DFT results

formula	space group	case	experiment	theory	remark	result
In2Ga3SbAs4	R3m	-	-	PET-MAD-S 1.6 (machine-learned potential)	-	lowest optical phonon at the zone centre (negative if imaginary) 33.00 cm⁻¹
orthorhombic AlAsBN	Amm2, No. 38	-	-	rev-vdW-DF2	without LO-TO splitting	highest zone-center phonon frequency 1311 cm⁻¹
alpha-VIr	Cmmm	-	volume = 13.67 Å³/atom (diffraction)	LDA	-	volume 13.1 Å³ per atom
rhombohedral CGaTi₂	R3m, No. 160	-	-	HSE06	-	elastic Debye temperature 652.0 K
triclinic CuF₆Ge	P1̄, No. 2	-0.5% biaxial strain in the (001) plane	-	PBEsol	-	net magnetic moment 0.12 μB per atom
tetragonal Cl₄Zr	I4̄2m, No. 121	-	Cl4Zr (P2/c): volume = 27.82 Å³/atom (diffraction)	HSE06+D3	-	volume 35.0 Å³ per atom
tetragonal Fe₈Mo	I4/mmm, No. 139	-	-	r2SCAN	doubtful; without LO-TO splitting	highest zone-center phonon frequency 315 cm⁻¹
trigonal Bi₄S₇Sn	P3̄m1, No. 164	-1.2% uniaxial strain along [11-20]	-	r2SCAN+rVV10	-	volume 25.7 Å³ per atom
orthorhombic InLaSe₂	Pmn2₁, No. 31	-	-	LAK	-	volume 29.2 Å³ per atom
VNbC	R3m	-	-	PBEsol	-	lowest optical phonon at the zone centre (negative if imaginary) 224.9 cm⁻¹
tetragonal HfO₈Sn₃	P4̄m2, No. 115	-1.5% uniaxial strain along [001], other dimensions held	-	PBEsol	-	theoretical band gap 2.31 eV
cubic Ir₃Ru	Pm3̄m, No. 221	-	-	MACE-MPA-0 (machine-learned potential)	-	volume 14.3 Å³ per atom
rhombohedral AlN₄Sc₃	R3̄m, No. 166	-	-	optB86b-vdW	-	volume 10.6 Å³ per atom
monoclinic Cl₄NaOSb	C2/m, No. 12	-	-	r2SCAN+D3(BJ)	-	bulk modulus 28 GPa
spinel MgO₄V₂	Fd3̄m, No. 227	+1.6% uniaxial strain along [001]	MgO4V2 (Fd-3m): ordered moment = 0.47 μB (for V, the component along c, at a low temperature, by neutron diffraction, on a single crystal)	LDA	not the ground state	density of states within about 0.4 eV of the Fermi level 0.719 states/eV per atom; spin polarisation near the Fermi level 56.23 %; largest spin moment on one atom 1.343 μB
ZrNiCuAl	F-43m	-	-	HISS	-	theoretical band gap 0.00 eV